DFT results

BaSrRu2O6 (Amm2) by GGA-PBE -> average DOS within approximately ±0.2 eV of the Fermi level 0.593 states/eV per atom, spin polarisation of the electronic states near the Fermi level -7.84 %, maximum spin magnetic moment on a single atom 0.313 μ_B
PbCdTe<sub>2</sub> (P3m1) by GGA-PBE -> calculated density 5.739 g/cm³, average nearest-neighbor distance 2.929 angstrom, cell parameter a 4.672 angstrom, unit cell dimension c 8.797 angstrom, average first-shell bond length around the Te site 2.963 angstrom
titanium nitride, -3% [001] uniaxial strain by MEAM (force field) (remark: without LO-TO splitting) -> highest Γ-point phonon frequency 582 cm⁻¹
RuCo<sub>2</sub>NiSi<sub>8</sub> (R3m), (10-10) plane strained biaxially by +2% by PET-OMat-S (machine-learned potential) -> V/N 14 Å^3/atom
Hf2WTiO8 (Cmm2), -3.6% uniaxial strain along [001] by optB88-vdW -> average DOS within approximately ±0.4 eV of the Fermi level 0.380 states/eV per atom, spin polarisation of the electronic states near the Fermi level 39.90 %, maximum spin magnetic moment on a single atom 0.831 μ_B
TiSSe, sheet by r²SCAN -> computed electronic band gap 0.8 eV
NaLiAl<sub>2</sub>Se<sub>4</sub> (C222<sub>1</sub>) by r²SCAN -> computed electronic band gap 3.2 eV
YGa<sub>2</sub> (P6/mmm), +3% uniaxial deformation along [0001], cell otherwise fixed by LDA -> computed electronic band gap 0.0 eV; vs measured: unstrained YGa2 (C32, P6/mmm): band gap 0 eV (a metal, no gap)
AgLiTa<sub>2</sub>O<sub>6</sub> (Cmmm), 4 GPa by GGA-PBE -> hole conductivity effective mass (directional harmonic mean) 0.852 m₀
Hg2Zn5S6Te (R3m), -2% biaxial strain in the (0001) plane by SevenNet-l3i5 (machine-learned potential) -> strain energy per atom 5.841 meV atom⁻¹, ⟨σ<sub>∥</sub>⟩ (tension positive) -2.051 GPa
chromium tetraboride (Immm), (010) plane strained biaxially by +3% by PET-OMAD-S (machine-learned potential) -> V/N 8 Å^3/atom; vs measured: unstrained CrB4 (Immm): volume 7.45 Å³/atom (diffraction)
CrFeAs<sub>2</sub> (Pmc2<sub>1</sub>) by GGA-PBE (remark: doubtful) -> formation enthalpy -0.2 eV/atom
GeSi2O6 (C222), +1% uniaxial strain along [100] by GGA-PBEsol -> computed electronic band gap 4.2 eV
PdNiGe<sub>2</sub> (Pmn2<sub>1</sub>), (010) plane strained biaxially by -1.6% by optB86b-vdW -> V/N 15 Å^3/atom
Rb<sub>3</sub>Na<sub>2</sub>Br<sub>5</sub> (I4/mmm), (001) plane strained biaxially by +1.5% by r2SCAN+D3(BJ) -> hole conductivity effective mass (directional harmonic mean) 1.717 m₀, strain energy per atom 2.040 meV atom⁻¹, ⟨σ<sub>∥</sub>⟩ (tension positive) 0.590 GPa
tetragonal BiOI (P4/nmm) by CHGNet 0.3.0+D3(BJ) (machine-learned potential) -> V/N 25 Å^3/atom; vs measured: volume 24.34 Å³/atom (295 K, diffraction)
TiWN<sub>2</sub> (R-3m), 4 GPa by GGA-PBEsol -> average DOS within approximately ±0.2 eV of the Fermi level 0.510 states/eV per atom
WTi2VS8 (Cmm2), +3.6% biaxial strain in the (001) plane by PET-MAD-S 1.6 (machine-learned potential) -> strain energy per atom 26.17 meV atom⁻¹, ⟨σ<sub>∥</sub>⟩ (tension positive) 5.912 GPa
Hf<sub>2</sub>ZrTiO<sub>8</sub> (I-4) by GGA-PBEsol -> V/N 11 Å^3/atom
RuFe<sub>3</sub>C<sub>4</sub> (R3) by GGA-PBEsol -> computed electronic band gap 0.2 eV
hexagonal YPdAl (P-62m) by GGA-PBE -> cell parameter a 7.174 angstrom, unit cell dimension c 4.059 angstrom, calculated density 6.122 g/cm³, average nearest-neighbor distance 2.787 angstrom, shortest Y–X distance (X in the first shell) 2.962 angstrom, maximum first-shell bond length around yttrium 3.292 angstrom; vs measured: a = 7.22, c = 3.943 Å (300 K, X-ray powder diffraction)
BaCaTi<sub>2</sub>O<sub>6</sub> (P4/mmm), 8 GPa by GGA-PBE -> electron effective mass 0.57 m₀
Ba<sub>2</sub>PbSn<sub>3</sub>O<sub>9</sub> (P4/mmm) by r²SCAN -> V/N 14 Å^3/atom
Al2AsSb (R3m) by HSE -> computed direct gap E<sub>g</sub>,dir 1.096 eV
Na<sub>2</sub>TaNbO<sub>6</sub> (Pm) by GGA-PBEsol -> V/N 12 Å^3/atom
GaAlN<sub>2</sub> (P3m1) by PBE+D3 -> V/N 11 Å^3/atom
cadmium sulphide (Cmc2<sub>1</sub>) by GGA-PBE (remark: doubtful: it includes the strain energy of another functional's geometry) -> formation enthalpy -0.7 eV/atom; vs measured: CdS (P63mc): formation enthalpy -162 kJ/mol (298 K)
Cd5In3 (P3m1) by GGA-PBEsol -> average DOS within approximately ±0.2 eV of the Fermi level 0.396 states/eV per atom
lithium tetrabromogallate (LiGaBr₄) (Cmmm), constrained to the LiAlBr₄ lattice by PBE0 -> computed direct gap E<sub>g</sub>,dir 3.132 eV
ScLuO<sub>3</sub> (R-3c) by GGA-PBE -> V/N 13 Å^3/atom
Cu<sub>2</sub>CdGeTe<sub>4</sub> (I-4), ε<sub>biax</sub> = +1.5% in the (110) plane, all other strains zero by PET-OMAD-S (machine-learned potential) -> strain energy per atom 4.549 meV atom⁻¹, ⟨σ<sub>∥</sub>⟩ (tension positive) 1.654 GPa
PbHf<sub>2</sub>SiO<sub>8</sub> (Imm2) by GGA-PBEsol -> V/N 12 Å^3/atom